When ordered In<sub>0.75</sub>Ga<sub>0.25</sub>P<sub>0.5</sub>As<sub>0.5</sub> (Cm, No. 8) is calculated with PBEsol, the volume per atom is 25.3 Å3/atom. In experiments on Be (P63/mmc) at ambient pressure, the volume is 8.11 Å³/atom (diffraction). We ran PBE on Be (P63/mmc) (at 16 GPa) and found that its volume per atom is 7.2 Å3/atom. Experimentally, Li2AgSb (F-43m) has a volume of 17.83 Å³/atom (diffraction). When Li<sub>2</sub>AgSb (F-43m, No. 216) is calculated with PBE, the volume per atom is 18.4 Å3/atom. Experimentally, Nb2O5 (C2/c) has a volume of 11.91 Å³/atom (diffraction). We ran PBE on Nb<sub>2</sub>O<sub>5</sub> (niobium pentoxide) (Pmmn, No. 59) and found that its volume per atom is 14.3 Å3/atom. We ran PBEsol on ordered Ga<sub>0.5</sub>Al<sub>1.5</sub>O<sub>3</sub> (Cm, No. 8) (+1.5% (001) biaxial strain) and found that its volume per atom is 10.0 Å3/atom. As measured, SiC (R3m) has a volume of 10.33 Å³/atom (diffraction). We ran MEAM (force field) on 4H-silicon carbide (P6<sub>3</sub>mc, No. 186) and found that its volume per atom is 10.4 Å3/atom. When Cd2SeTe (P-4m2) is calculated with MACE-MPA-0 (machine-learned potential), the volume per atom is 33.3 Å3/atom. Experimentally, unstrained LiCl (Fm-3m) has a volume of 17.00 Å³/atom (diffraction). When rocksalt lithium chloride (uniaxial strain ∥ [111]: +2%) is calculated with BLYP, the volume per atom is 18.1 Å3/atom. Experimentally, unstrained Si (Fd-3m) has a volume of 20.02 Å³/atom (diffraction). When beta-tin silicon (I4<sub>1</sub>/amd, No. 141) (uniaxial strain ∥ [110]: +1.2%) is calculated with PET-OMAD-S (machine-learned potential), the volume per atom is 15.1 Å3/atom. We ran PET-OMAD-S (machine-learned potential) on MgCdHgTe<sub>3</sub> (P3m1, No. 156) and found that its volume per atom is 34.1 Å3/atom. We ran PBEsol on ordered AlAs<sub>0.5</sub>Sb<sub>0.5</sub> (P3m1, No. 156) (-2% (0001) biaxial strain) and found that its volume per atom is 25.2 Å3/atom. Experimentally, InTe (Fm-3m) has a volume of 29.22 Å³/atom (diffraction). We ran r²SCAN on indium monotelluride-II and found that its volume per atom is 30.2 Å3/atom. When Ru<sub>4</sub>Pd (P-3m1, No. 164) is calculated with PET-OMat-S (machine-learned potential), the volume per atom is 14.1 Å3/atom. We ran r²SCAN on MgZn4S5 (R3m) (+3% biaxial strain in the (0001) plane) and found that its volume per atom is 21.0 Å3/atom. When HfTi3Si4 (Pmmm) is calculated with r²SCAN, the volume per atom is 15.2 Å3/atom. In the lab, unstrained ZrSi (Cmcm) shows a volume of 17.49 Å³/atom (diffraction). When CrB-type zirconium monosilicide (-0.75% (010) biaxial strain) is calculated with PBE, the volume per atom is 17.5 Å3/atom.